Computed values

Q: What does PET-OMat-S (machine-learned potential) give for gamma-Si3N4 (Fd-3m)?
A: The shear modulus (Hill average) is 248.9 GPa, the Young's modulus (Hill average) is 586.0 GPa, the elastic constant C11 is 525.0 GPa, the elastic constant C12 is 190.8 GPa, the elastic constant C44 is 325.3 GPa and the Poisson's ratio (Hill average) is 0.177.
When Si3N4 (Fd-3m) is measured, the shear modulus is 148 GPa (γ, spinel, nanoindentation), the Young's modulus is 583.8 GPa (cubic spinel (gamma), ceramic, Brillouin scattering) and the Poisson's ratio is 0.28 (γ, 298 K).